Simulation summary

Compound; Space group; System; Theory; Remark; Result; experimental value
YLuTa₂O₈; C2, monoclinic; -; DFT (PBEsol); -; me* 1.44 m_0; -
Ge₅STe₄; I4/mmm, tetragonal; -; DFT (PBE); -; "length of lattice vector a 4.189 angstrom; length of lattice vector c 29.51 angstrom; crystal density 5.809 g/cm3; mean nearest-neighbor separation 2.847 angstrom"; -
BaTiO3; Amm2; at 5 GPa; DFT (LDA); -; "relative permittivity εr (electronic contribution, averaged over directions) 6.466; directionally averaged long-wavelength refractive index 2.543"; "BaTiO3 (P4mm) at ambient pressure: electronic permittivity = 5.8 (from n squared); BaTiO3 (orthorhombic, Amm2) at ambient pressure: refractive index = 2.395 (at 589 nm, least principal value)"
Rh2P; Fm-3m; -; DFT (PBEsol); -; volume 13.8 A^3/atom; volume = 13.90 Å³/atom (diffraction)
PtS; -; sheet; rev-vdW-DF2; -; frequency of the lowest Γ-point optical mode (negative values denote imaginary frequencies) 121.4 cm-1; -
Ba2NbSnO6; P4/mmm; -; DFT (PBE); doubtful; density of states within about 0.2 eV of the Fermi energy 0.242 states/eV per atom; -
AuAg₉InBi; Pm, monoclinic; -; DFT (PBE); doubtful: it includes the strain energy of another functional's geometry; E_f 0.03 eV atom⁻¹; -
sodium tantalate (NaTaO₃); Pnma, orthorhombic; at 8 GPa; DFT (LDA); -; volume 10.7 A^3/atom; NaTaO3 (Pnma) at ambient pressure: volume = 12.54 Å³/atom (diffraction)